At the PET-OMat-S (machine-learned potential) level, Cd2TeS (space group P-4m2) (remark: without LO-TO splitting) shows a highest zone-center phonon of 221 cm⁻¹.
At the PET-OMAD-S (machine-learned potential) level, TiZrMg2S6 (space group R3) (-2% uniaxial strain along [11-20]) (remark: without LO-TO splitting) shows a highest zone-center phonon of 355 cm⁻¹.
At the PET-OMat-S (machine-learned potential) level, In4BP3As2 (space group R3m) (remark: without LO-TO splitting) shows a highest zone-center phonon of 597 cm⁻¹.
According to vdW-DF-cx, MgZnO2 (space group P4/mmm) (-3% biaxial strain in the (001) plane) (remark: without LO-TO splitting) has a highest zone-center phonon of 474 cm⁻¹.
At the PET-MAD-S 1.6+D3(BJ) (machine-learned potential) level, ZnMgH2F2 (space group Cmmm) (remark: without LO-TO splitting) shows a highest zone-center phonon of 1476 cm⁻¹.
According to AM05, PdRb2C2 (space group P-3m1) (remark: without LO-TO splitting) has a highest zone-center phonon of 1817 cm⁻¹. Measurements on PdRb2C2 (P-3m1) find a highest zone-centre phonon of 1842 cm⁻¹ (powder, Raman).
At the MACE-MPA-0 (machine-learned potential) level, Ni3Ag2Cu3Pd4 (space group P3m1) (remark: without LO-TO splitting) shows a highest zone-center phonon of 226 cm⁻¹.
According to MACE-MPA-0 (machine-learned potential), Pb2SnSe3 (space group P-3m1) (at 1 GPa) (remark: without LO-TO splitting) has a highest zone-center phonon of 164 cm⁻¹.
At the PBEsol level, double perovskite MoCaBa2O6 (remark: without LO-TO splitting) shows a highest zone-center phonon of 806 cm⁻¹. Experimentally, it has a highest zone-centre phonon of 802 cm⁻¹ (powder, Raman).
According to SevenNet-l3i5 (machine-learned potential), Ru2SrBaO6 (space group Imm2) (remark: without LO-TO splitting) has a highest zone-center phonon of 542 cm⁻¹.
At the PBEsol level, ZrBa2S4 (space group I4/mmm) (+1% biaxial strain in the (001) plane) (remark: without LO-TO splitting) shows a highest zone-center phonon of 345 cm⁻¹.
At the PBEsol level, Zn3Cd2Te5 (space group R3m) (remark: without LO-TO splitting) shows a highest zone-center phonon of 193 cm⁻¹.
According to GFN1-xTB (tight binding), NiCo2Si6 (space group P-3m1) (-2.4% biaxial strain in the (0001) plane) (remark: without LO-TO splitting) has a highest zone-center phonon of 389 cm⁻¹.
According to MACE-MPA-0 (machine-learned potential), YAlO3 (yttrium monoaluminate) (space group Cm) (remark: without LO-TO splitting) has a highest zone-center phonon of 833 cm⁻¹.
At the optB88-vdW level, HfSeS (space group P-3m1) (remark: without LO-TO splitting) shows a highest zone-center phonon of 320 cm⁻¹.
According to LDA, GaInPAs (space group R3m) (+1.5% biaxial strain in the (0001) plane, other dimensions held) (remark: without LO-TO splitting) has a highest zone-center phonon of 314 cm⁻¹.